First-principles data

We ran DFT (PBEsol) on jeppeite (K₂Ti₆O₁₃) and found that its heat of formation is -3.0 eV atom⁻¹. When RbBa₂P₅O₁₅ [Pc, no. 7] is calculated with PBE+D3, the heat of formation is -2.5 eV atom⁻¹. When hexagonal LiIO₃ is calculated with RPBE, the heat of formation is -0.8 eV atom⁻¹. Experimentally, it has a formation enthalpy of -503 kJ/mol (298 K). We ran r²SCAN+U on schafarzikite (FeSb₂O₄) and found that its heat of formation is -1.5 eV atom⁻¹. We ran revPBE on Re₂Al [I4/mmm, no. 139] and found that its heat of formation is -0.2 eV atom⁻¹. We ran hybrid DFT (HSE06) on orthorhombic SiSe2 [Ibam] and found that its heat of formation is -0.5 eV atom⁻¹. Experiment gives it a formation enthalpy of -180 kJ/mol, or -0.61 eV/atom (298 K, thermochemical tables). We ran optB88-vdW on β-Mo₂N and found that its heat of formation is -0.4 eV atom⁻¹. In the lab, it shows a formation enthalpy of -81.9 kJ/mol (at 298 K, by combustion calorimetry). We ran BEEF-vdW, with its ensemble's spread on La₅Ge₃ [P6₃/mcm, no. 193] and found that its heat of formation is -0.7 eV atom⁻¹.